First-principles data

formula  space group  system  functional  remark  atomic volume [Å³/atom]  experiment
MgFeO3  R-3  +1.5% biaxial strain in the (0001) plane  CHGNet 0.3.0 (machine-learned potential)  -  11  -
GeSi2  C2/m  +1.5% biaxial strain in the (001) plane  PBEsol  -  21  -
YRu2P2  I4/mmm  -  PBE  -  16  -
NbW2MoS8  P3m1  -  PBE+D3(BJ)  -  18  -
In4Au  C2/m, No. 12  biaxial ε∥ = +1%, (100) plane  PBEsol  -  24  -
Pb3Sn2Si3  Pm, No. 6  -  LDA  -  29  -
LaSnPt2  P4/mmm  -  PBEsol  -  21  -
Ni3PtGeSi3  Pm, No. 6  -  PET-MAD-S 1.6 (machine-learned potential)  -  13  -
SnSiC2  P-4m2  -  LDA  -  13  -
Sr2PbTi3O9  P4/mmm  -  r2SCAN  -  12  -
ZrHfGe2  Immm  -  PBE  -  19  -
ordered Ga0.2Al0.8As  Imm2, No. 44  -  PET-MAD-S 1.6+D3(BJ) (machine-learned potential)  -  23  -
PtHfSiP  P4/nmm, No. 129  -  MACE-MPA-0 (machine-learned potential)  -  16  -
SnPbO3  P4mm, No. 99  -  r2SCAN  doubtful  14  SnPbO3 (Fd-3m): volume = 15.39 Å³/atom (diffraction)
Pd2CoTi3Ge3  Amm2, No. 38  -  PBE  -  15  -
zinc-blende CdTe  F-43m  -  PBE  -  36  volume = 34.01 Å³/atom (diffraction)
GeSe  Cmcm, No. 63  -  rev-vdW-DF2  -  23  GeSe (Pnma): volume = 22.57 Å³/atom (diffraction)
SnO2  R32  -  rigid-ion Morse (force field)  -  29  SnO2 (P42/mnm): volume = 11.92 Å³/atom (diffraction)
2H-WSe2  P63/mmc  -  LDA  -  20  volume = 20.26 Å³/atom (diffraction)
Ga2InYO6  R3, No. 146  -  revPBE  -  12  -
Zn6S5Se  P-4m2  -  Stillinger-Weber (force field)  -  20  -
SnC  P6_3mc, No. 186  -  PBEsol  -  16  -
Sn2TiGeS4Se4  C2  -  r2SCAN  -  29  -
PtReS2Te2  Imm2, No. 44  biaxial ε∥ = +1%, (100) plane  PET-OMat-S (machine-learned potential)  -  25  -